HSE06 hybrid DFT run on F4RbSb (P2_1/m, monoclinic) finished: magnetic moment per atom = 0.00 Bohr magnetons per atom
r2SCAN meta-GGA run on C4HgN4Se4Zn (I-4, tetragonal) finished: V/N = 22.2 Å3/atom; vs experiment: volume = 21.32 Å³/atom (293 K, diffraction)
r2SCAN meta-GGA run on Hg3Rh4Sn (Im-3m, cubic) finished: V/N = 16.7 Å3/atom
r2SCAN meta-GGA run on AsNbRu (Ima2, orthorhombic) finished: magnetic moment per atom = 0.00 Bohr magnetons per atom
r2SCAN+rVV10 run on BaBiI (P4/nmm) finished: V/N = 38.5 Å3/atom
an independent-particle absorption spectrum (r2SCAN, shifted to HSE06's gap) run on Rb2GeBr6 (Fm-3m) finished: optical absorption edge taken at α = 1 μm⁻¹ = 2.33 eV, ε_∞ (IPA) = 3.61, variation of the optical absorption onset with polarisation = 0.00 eV, computed absorption onset relative to the band gap = 0.59 eV
HSE06 hybrid DFT run on Cl6Hg2Sn (C2/m, monoclinic) finished: computed bandgap energy = 2.50 eV
r2SCAN meta-GGA run on B6Eu3Rh8 (Fmmm, orthorhombic) finished: V/N = 13.7 Å3/atom; vs experiment: volume = 13.71 Å³/atom (diffraction)